Computed values

Pt$_{3}$Au in Cmmm; revPBE (remark: doubtful: it includes the strain energy of another functional's geometry); E$_{f}$ 0.08 eV per atom
TiSi$_{3}$O$_{8}$ in C2; rSCAN (remark: doubtful: it includes the strain energy of another functional's geometry); E$_{f}$ -3.09 eV per atom
Pb$_{2}$LaIrO$_{6}$ in R-3; MACE-MPA-0 (machine-learned potential); E$_{f}$ -1.71 eV per atom
MgZn$_{3}$S$_{4}$ in R-3m; PBE+D3(BJ) (remark: doubtful: it includes the strain energy of another functional's geometry); E$_{f}$ -0.88 eV per atom
NiCu$_{2}$Al in P2/m; LDA; E$_{f}$ -0.27 eV per atom
AgSbOSe in P3m1; PBE+D3(BJ) (remark: doubtful: it includes the strain energy of another functional's geometry); E$_{f}$ -0.12 eV per atom
Ba$_{2}$ZrPbO$_{6}$ in P4/mmm; vdW-DF-cx; E$_{f}$ -2.76 eV per atom
MoReS2Se2 in Pm; LDA (remark: doubtful: it includes the strain energy of another functional's geometry); E$_{f}$ -0.65 eV per atom
WMoO4 in P-6m2; optB88-vdW; E$_{f}$ -2.18 eV per atom
Ba$_{3}$Fe$_{4}$Ge$_{16}$ in I4/mmm; GGA-PBE; E$_{f}$ -0.18 eV per atom
Rb5AgTe3 in P-62m; GGA-PBEsol; E$_{f}$ -0.75 eV per atom
PtSi in P213; PET-OMat-S (machine-learned potential); E$_{f}$ -0.44 eV per atom; vs experimental value: PtSi (Pnma): formation enthalpy -120 kJ/mol (298.15 K)
PtPdTe2Se2 in Pm; MACE-MPA-0 (machine-learned potential); E$_{f}$ -0.37 eV per atom
Pb$_{2}$TeS$_{5}$ in C2/c; GGA-PBE (remark: doubtful: it includes the strain energy of another functional's geometry); E$_{f}$ -0.08 eV per atom
SrCaZr$_{2}$O$_{6}$ in P4/mmm; GGA-PBE (remark: doubtful: it includes the strain energy of another functional's geometry); E$_{f}$ -3.26 eV per atom
PbSrPt2O6 in P-6m2; r²SCAN; E$_{f}$ -1.20 eV per atom
S₂Se₂VW in P3m1, no. 156; PBE+D3(BJ); E$_{f}$ -0.80 eV per atom
Pt3Ga2Sn2 in Cm; LDA (remark: doubtful: it includes the strain energy of another functional's geometry); E$_{f}$ -0.47 eV per atom
Bi$_{3}$SbSe$_{6}$, 2D sheet; PET-OMAD-S (machine-learned potential); E$_{f}$ -0.34 eV per atom
LiPt6Mg in P4/mmm; GGA-PBEsol; E$_{f}$ -0.47 eV per atom
Ge4S2SeTe in Pm; rev-vdW-DF2; E$_{f}$ -0.25 eV per atom
Cr4MoN5 in P-6m2; PET-OMat-S (machine-learned potential); E$_{f}$ -0.53 eV per atom
CaRu2HfO6 in R32; SCAN (remark: doubtful: it includes the strain energy of another functional's geometry); E$_{f}$ -2.13 eV per atom
MgCd$_{4}$ZnS$_{6}$ in P3m1; GGA-PBEsol; E$_{f}$ -0.77 eV per atom
HfZr$_{2}$TiSe$_{8}$ in I-42m; GGA-PBE; E$_{f}$ -1.02 eV per atom
hafnium titanate in P-4m2; GGA-PBE (remark: doubtful: it includes the strain energy of another functional's geometry); E$_{f}$ -3.20 eV per atom; vs experimental value: HfTiO4 (orthorhombic alpha-PbO2 type, disordered, Pbcn): formation enthalpy -2034 kJ/mol (powder, 298 K, oxide-melt solution calorimetry with tabulated oxide enthalpies)
CsAgF$_{2}$ in R-3m; revPBE; E$_{f}$ -1.92 eV per atom
InSbTe$_{3}$ in C2/m; r2SCAN+D3(BJ); E$_{f}$ -0.26 eV per atom
Ag$_{3}$In$_{3}$SnSb in Pmm2; GGA-PBE (remark: doubtful: it includes the strain energy of another functional's geometry); E$_{f}$ 0.10 eV per atom
Mg$_{2}$LiIr$_{3}$In$_{2}$ in P-4m2; GGA-PBE; E$_{f}$ -0.30 eV per atom
GaAl$_{2}$Sb$_{2}$As in Imm2; MACE-MPA-0 (machine-learned potential); E$_{f}$ -0.23 eV per atom
Na$_{2}$TaNbO$_{6}$ in C2; GGA-PBEsol; E$_{f}$ -2.61 eV per atom